Calculations on LaY3Si4 (Cm) (Cm-ordered, unlike-pair fraction 44%) with DFT-r2SCAN yield a mean atomic volume of 22.8 Å3/atom.

With DFT (LDA), we obtain for a sheet of As2Se3 a theoretical E_gap of 0.80 eV.

With DFT-HSE06, we obtain for Ba2WCuO6 (I4/mmm) (+2% (001) biaxial strain) a theoretical E_gap of 2.72 eV.

Calculations on Au2CuAs (P4/mmm) with PET-MAD-S 1.6 (machine-learned potential) yield a lowest q = 0 optical phonon frequency ν_opt (minus sign if imaginary) of -49.09 cm^-1.

With PET-OMat-S (machine-learned potential), we obtain for Pb3Hg2Te5 (R-3m) a mean atomic volume of 32.9 Å3/atom.

With LAK, we obtain for TiAlPt10P2 (I4/mmm) (remark: doubtful: it includes the strain energy of another functional's geometry) a formation energy per atom of -0.66 eV atom⁻¹.

With DFT-PBEsol, we obtain for CrRuP (Pnma) (under an applied pressure of 5 GPa) a net spin moment of 0.00 μ_B/atom.

Calculations on CsK2Cu3C6 (C2/m) with evGW0@r2SCAN yield a theoretical smallest valence-to-conduction band gap at the same k-point of 3.676 eV.

With DFT-PBEsol, we obtain for TiWAl10 (P312) (+1.5% (0001) biaxial strain) (remark: doubtful) a net spin moment of 0.03 μ_B/atom.

With DFT-PBEsol, we obtain for D019 Ti3Sn ((0001)-plane biaxial strain: +2%, cell clamped out of plane) (remark: doubtful: the average over energy may be far from the value at the Fermi level itself, and can even change the other way) an electronic DOS in a window of about ±0.2 eV centered on the Fermi energy of 1.136 states/eV per atom.

Calculations on VMo2O8 (P-3m1) with DFT-PBEsol yield a formation energy per atom of -2.09 eV atom⁻¹.

With MACE-MPA-0 (machine-learned potential), we obtain for Rh6PtCu (C2/m) a mean atomic volume of 14.1 Å3/atom.

Calculations on Mg2Hg2S3Se (R3m) with DFT-PBEsol yield a mean atomic volume of 24.8 Å3/atom.

Calculations on MgMo5Se8 (F-43m) with GFN1-xTB (tight binding) yield an elastic stiffness c11 of 63.41 GPa, an elastic stiffness c12 of 80.56 GPa and an elastic stiffness c44 of -17.87 GPa.

Calculations on C6H3I3 (P2_12_12_1) (under an applied pressure of 4.5 GPa) with PET-MAD-S 1.6+D3(BJ) (machine-learned potential) yield a mean atomic volume of 14.8 Å3/atom. As measured, C6H3I3 (P212121) at ambient pressure has a volume of 18.62 Å³/atom (161 K, diffraction).

With SCAN+rVV10, we obtain for AgTaO3 (Pm-3m) a mean atomic volume of 12.3 Å3/atom. In experiments on AgTaO3 (R3c), the volume is 12.10 Å³/atom (diffraction).